Computed values

tetragonal Ba₂InO₃F (space group #129) | strained cells' levels (r2SCAN, without spin-orbit coupling) | holes' deformation potential: 2.0 eV
orthorhombic HfGeH (space group #63) | DFT (r2SCAN) | density: 10.71 g/cm³ | energy above competing phases: 240 meV/atom | states at Fermi level: 0.43 per eV per atom
tetragonal lithium yttrium telluride LiY₃Te₄ (space group #139) | r2SCAN+rVV10 | contrast of the reflectance between polarisations at 633 nm: 0 points | mean ε2 of the transitions between bands from 800 to 2500 nm: 5.2 | mean absorption of a small sphere in water from 700 to 1350 nm: 22.4 μm² per μm³ | mean absorption of a small sphere in water from 400 to 700 nm: 7.3 μm² per μm³
monoclinic iron niobium oxide FeNbO₄ (space group #12) | DFT (r2SCAN) | theoretical band gap: 1.85 eV; vs measured: FeNbO4 (alloy, Pbcn): band gap 2.08 eV (photoelectrochemical spectral response)
triclinic YPSe₄ (space group #2) | vdW-DF-cx | net moment: 0.00 μB/atom
tetragonal manganese nickel arsenide MnNi₇As₂ (space group #139) | DFT (r2SCAN) | largest atomic moment: 3.67 μB | magnetisation: 0.00 T | size of the spin polarisation at Fermi level: 0.00 % | lead of parallel spins over the best other order: -8 meV per magnetic atom
Bi3InO6 (space group Cmc21) | r2SCANh | energy of formation: -1.30 eV/atom
Sc4C (space group P-3m1) | DFT (r2SCAN) | volume: 21.0 Å³/atom
tetragonal ordered ZnTe₀.₅S₀.₅ (space group #115) | r2SCAN+rVV10, averaged at 300 K | mean hole mass: 0.45 mₑ
tetragonal Nb₅W₃ intermetallic (space group #123) | DFT (r2SCAN) | energy of formation: -0.03 eV/atom
triclinic iron titanium oxide Fe₂Ti₂O₇ (space group #2) | r2SCAN+U | net moment: 0.00 μB/atom
orthorhombic K₈As₂Te (space group #71) | r2SCAN+rVV10 | net moment: 0.00 μB/atom
rhombohedral Al₆C₃N₂ (space group #166), temperature: 300 | DFT (r2SCAN) | lattice thermal conductivity along c at 300 K by the Boltzmann equation in r2SCAN: 22.23 W/(m K)
trigonal ordered CdTe₀.₇₅S₀.₂₅ (space group #156) | hybrid DFT (HSE06) | complexity factor of the holes in HSE06: 1.8 | hole mass in HSE06, in the lightest direction: 0.24 mₑ | hole mass in HSE06, in the heaviest direction: 11.09 mₑ | least vertical distance from the holes' band to the next, near its edge, in HSE06: 0.23 eV | assured complexity factor of the holes in HSE06: 1.8 | assured density-of-states mass of the holes in HSE06: 0.53 mₑ
trigonal Co₂Al₃ intermetallic (space group #164), (011̄1) facet | DFT (r2SCAN) | work function: 4.38 eV
monoclinic RePO₅ (space group #15) | DFT (r2SCAN) | net moment: 0.00 μB/atom